Simulation summary

We ran DFT (LDA) on GeSb2Se4 (space group R-3m) (at 0.5 GPa) (remark: without LO-TO splitting) and found that its maximum zone-center phonon frequency (no LO-TO splitting) is 212 1/cm.
When GaPO4 (space group I-4) is calculated with PET-OMAD-S (machine-learned potential) (remark: without LO-TO splitting), the maximum zone-center phonon frequency (no LO-TO splitting) is 1032 1/cm.
When Ag2ZrP2 (space group P-3m1) is calculated with WC (remark: without LO-TO splitting), the maximum zone-center phonon frequency (no LO-TO splitting) is 296 1/cm.
We ran PET-OMat-S (machine-learned potential) on Pb3GeSe4 (space group P4/mmm) (on the lattice of Pb3SnSe4) (remark: without LO-TO splitting) and found that its maximum zone-center phonon frequency (no LO-TO splitting) is 148 1/cm.
When ordered TiSi$_{0.5}$Ge$_{0.5}$O$_4$ (space group I-4m2) is calculated with HISS (remark: without LO-TO splitting), the maximum zone-center phonon frequency (no LO-TO splitting) is 1022 1/cm.
We ran DFT (r2SCAN) on Cu$_3$Al (space group I4/mmm) (remark: without LO-TO splitting) and found that its maximum zone-center phonon frequency (no LO-TO splitting) is 297 1/cm.
When Na$_5$NCl$_2$ (space group R-3m) is calculated with PET-MAD-S 1.6 (machine-learned potential) (remark: without LO-TO splitting), the maximum zone-center phonon frequency (no LO-TO splitting) is 439 1/cm.
We ran DFT (PBEsol) on ordered K$_{0.5}$Na$_{0.5}$PbBr$_3$ (space group R3) (remark: without LO-TO splitting) and found that its maximum zone-center phonon frequency (no LO-TO splitting) is 145 1/cm.
We ran PET-OMat-S (machine-learned potential) on GaSb$_2$BP$_4$ (space group Pm) (remark: without LO-TO splitting) and found that its maximum zone-center phonon frequency (no LO-TO splitting) is 700 1/cm.
We ran DFT (r2SCAN) on zinc-blende indium mononitride (remark: without LO-TO splitting) and found that its maximum zone-center phonon frequency (no LO-TO splitting) is 459 1/cm. When InN (F-43m) is measured, the highest zone-centre phonon is 457 cm⁻¹ (film, Raman scattering).
We ran DFT (PBEsol) on Rb$_2$K$_3$NaO$_2$Te (space group Pmm2) (remark: without LO-TO splitting) and found that its maximum zone-center phonon frequency (no LO-TO splitting) is 413 1/cm.
We ran PET-OMAD-S (machine-learned potential) on SrCa$_2$Te$_3$ (space group P-3m1) (remark: without LO-TO splitting) and found that its maximum zone-center phonon frequency (no LO-TO splitting) is 217 1/cm.
We ran HSE06+D3(BJ) on TaSe2 (space group R-3m) (+1.12% shear strain between [1-100] and [11-20]) (remark: without LO-TO splitting) and found that its maximum zone-center phonon frequency (no LO-TO splitting) is 290 1/cm.
We ran MACE-MPA-0 (machine-learned potential) on Pb$_3$CdSn$_2$Se$_6$ (space group Amm2) (remark: without LO-TO splitting) and found that its maximum zone-center phonon frequency (no LO-TO splitting) is 143 1/cm.
When ZrCuGeSi (space group P4/nmm) is calculated with HSEsol (remark: without LO-TO splitting), the maximum zone-center phonon frequency (no LO-TO splitting) is 358 1/cm.
We ran DFT (PBEsol) on CuAl$_2$PSe$_2$ (space group I-4m2) (remark: without LO-TO splitting) and found that its maximum zone-center phonon frequency (no LO-TO splitting) is 431 1/cm.